Computed values

Crystal; Symmetry; System; Functional; Remark; Result; measured
LiCu2P2; I4/mmm, #139; -; phonons alone in PBEsol, at 300 K; -; electron mean free path at room temperature 17.7 nm; -
ThPI; Pmmn, #59; -; r²SCAN+D4; -; "mass density 5.61 g/cm3; energy relative to competing phases 132 meV/atom"; -
ScIr3B2; P6/mmm, #191; -; DFT-r2SCAN; -; "mean interband contribution to Im ε between 800 and 2500 nm 13.5; volume-normalized absorption cross-section of a small spherical particle in water, averaged over λ = 700–1350 nm 3.7 μm² per μm³; volume-normalized absorption cross-section of a small spherical particle in water, averaged over λ = 400–700 nm 10.4 μm² per μm³"; -
KBaCu2As2; P-3m1, #164; -; DFT-r2SCAN; -; "mass density 5.03 g/cm3; energy relative to competing phases 23 meV/atom; crystal binding energy relative to isolated atoms 3.36 eV/atom; N(EF) 0.23 per eV per atom"; -
BiMg2O2(PO4); Cmcm, #63; -; HSE06, of the electrons alone, at long wavelengths; -; "linear birefringence 0.128; optical refractive index 1.781"; -
BiNi3Se6; R-3, #148; -; DFT-r2SCAN; -; "transport spin polarisation Pt (negative for minority spin) 0.0 %; minimum plasma energy ħω_p over all directions 0.76 eV; ωp (maximum over directions) 1.52 eV; resistivity–MFP product 57.3 10⁻¹⁶ Ω m²; best-axis ρλ product 45.7 10⁻¹⁶ Ω m²; ρλ along the worst axis 116.0 10⁻¹⁶ Ω m²"; -
LiInTe2; P-4m2, #115; -; DFT-HSE06; -; calculated smallest direct band-gap energy Eg,dir 1.69 eV; LiInTe2 (tetragonal, I-42d): band gap = 1.5 eV (direct)
Ba3Zn2As2O2; R-3m; -; r²SCAN with independent particles and r²SCAN's gap, where absorption reaches 1 per μm; by direct transitions alone, 0.98 eV above the indirect gap; photon energy at α = 1 × 10⁴ cm⁻¹ 1.46 eV; -
PbBrF; P4/nmm, #129; -; rev-vdW-DF2; -; "mass density 7.59 g/cm3; energy relative to competing phases -36 meV/atom"; -
Ca2CuH3; Immm, #71; -; DFT-r2SCAN; -; "mass density 2.90 g/cm3; energy relative to competing phases 165 meV/atom; crystal binding energy relative to isolated atoms 2.88 eV/atom; N(EF) 0.22 per eV per atom"; -
O-form P2O5; -; -; DFT-r2SCAN; -; ε_elec from r2SCAN 2.43; -
NaSbN2; I-42d, #122; -; DFT-r2SCAN; -; calculated Eg 1.8 eV; -
c-Na3PSe4; -; -; DFT-r2SCAN; -; V/N 24 Å³ per atom; -
Na2Cu2ZrS4; C2/m, #12; -; DFT-HSE06; -; "calculated smallest direct band-gap energy Eg,dir 0.84 eV; mass density 3.88 g/cm3; energy relative to competing phases 0 meV/atom"; -
Mg4ScPS4; P4_2/m, #84; -; DFT-HSE06; -; "calculated smallest direct band-gap energy Eg,dir 1.47 eV; mass density 2.80 g/cm3; energy relative to competing phases 30 meV/atom"; -
Na2TiS3; C2/m, #12; -; r²SCAN+rVV10; -; "mass density 2.74 g/cm3; energy relative to competing phases -45 meV/atom; crystal binding energy relative to isolated atoms 4.25 eV/atom"; -
KSnSb; P6_3mc, #186; -; r²SCAN+rVV10; -; V/N 36 Å³ per atom; volume = 35.89 Å³/atom (diffraction)
KAlMo2O8; P-3m1; -; at 0 K, the Pockels tensor; -; "largest linear electro-optic coefficient at constant strain 0.00 pm/V; highest ratio of constant-strain n³r to relative permittivity along the field 0.00 pm/V; clamped Pockels figure of merit n³r maximised over direction 0.0 pm/V"; -
Cs2CaZn2Te4; Ibam, #72; -; DFT-r2SCAN; -; net magnetization 0.0 μ_B/atom; -
KAlSn; P-6m2, #187; -; DFT-r2SCAN; -; V/N 34 Å³ per atom; -
Hf3Mo3Ge2As; P-6; -; DFT-r2SCAN; -; "mass density 11.33 g/cm3; crystal binding energy relative to isolated atoms 5.76 eV/atom; N(EF) 0.782 per eV per atom"; -
NaScSn; P4/nmm, #129; -; DFT-r2SCAN; -; "mh* along the heaviest direction 3.59 m_0; hole DOS mass 5.95 m_0; vertical energy spacing from the valence band edge to the next band below 0.35 eV; minimum VB1–VB2 splitting over states near the VBM 0.00 eV; electron–hole directional contrast 1.7; mean effective mass m* of the heavier charge carrier 1.80 m_0"; -
La6ScTl; Fm-3m, #225; -; isotropic Eliashberg theory in PBEsol; -; isotropic Eliashberg Tc 3.7 K; -
V2O5; C2, #5; -; DFT-r2SCAN; -; net magnetization 0.0 μ_B/atom; -
cinnabar-type HgSe; P3_221, #154; -; r²SCAN+rVV10; -; "electron DOS mass 0.60 m_0; electron effective mass in the lightest direction 0.32 m_0; largest principal value of the conduction-band effective mass tensor 0.65 m_0; energy separation to the next conduction band at the CBM 2.10 eV; hole DOS mass 3.80 m_0; smallest principal effective mass of holes 1.14 m_0"; "HgSe (F-43m): electron mass = 0.03 m_e (density-of-states); HgSe (zinc blende, F-43m): hole mass = 0.78 m_e (single value)"
CsPbClF2; I4mm; -; r²SCAN+rVV10, for one domain at 0 K; -; abs(d33) 2.6 pC/N; -
Y2Mg3P4; P3m1, #156; temperature: 300; Boltzmann equation in PET-MAD, on a structure that the potential relaxed and DFT didn't; -; "mean phonon thermal conductivity κph at room temperature from the Peierls-Boltzmann equation with a learned interatomic potential 3.92 W/(m·K); largest principal value of the lattice thermal conductivity tensor at room temperature (machine learning interatomic potential, phonon BTE) 4.85 W/(m·K); κL along the lowest-κ direction at room temperature (MLIP, BTE) 2.06 W/(m·K); highest-to-lowest directional ratio of lattice thermal conductivity κl at room temperature obtained by solving the BTE with a machine learning potential (MLP) 2.35; isotropic average of κl at room temperature in the absence of isotopic disorder (MLFF-based Boltzmann transport calculation) 3.95 W/(m·K); mean ratio of phonon linewidth to phonon frequency at room temperature from the Boltzmann equation with MLIP force constants 2.1 %"; -
Tl2BiF5; Amm2, #38; gap: HSE06, wavelength: 589, thickness: 500; r²SCAN+rVV10; -; calculated EP at the smallest direct gap 0.00 eV; -
Cs3P7; P4_1, #76; -; DFT-r2SCAN; -; net magnetization 0.0 μ_B/atom; -
IrSbTe; Pmn21; -; r²SCAN+rVV10; -; formation energy -0.5 eV/atom; -
CsAuF2; P4/mmm; -; DFT-r2SCAN; without LO-TO splitting; highest optical phonon frequency at Γ 524 cm⁻¹; -
CuInCl2; I-4m2, #119; -; DFT-HSE06; -; calculated Eg 2.7 eV; -